r²SCAN+rVV10 run on CsVI3 (cesium vanadium iodide) in Pm-3m finished: calculated bandgap = 1.8 eV
HSE06 run on LaBiO2Cl2 in P4/nmm finished: calculated bandgap = 3.8 eV
HSE06 run on CaTh2CN2 in P-3m1 finished: calculated bandgap = 0.7 eV
optB86b-vdW run on SbSiTe3 in R-3 finished: calculated bandgap = 0.4 eV; vs expt.: band gap = 0.6 eV (powder, optical absorption edge)
r2SCAN run on ScTh2SiN5 in Imma finished: calculated bandgap = 1.1 eV
HSE06 run on CaAl2Si2 in P-3m1 finished: calculated bandgap = 0.0 eV; vs expt.: band gap = 0 eV (CaAl2Si2 type, a metal, no gap)
HSE06 run on GeO2 in Pna2_1 finished: calculated bandgap = 5.7 eV; vs expt.: GeO2 (rutile, P42/mnm): band gap = 4.68 eV
HSE06 run on ordered AuBr0.5Cl0.5 in Pmma finished: calculated bandgap = 2.5 eV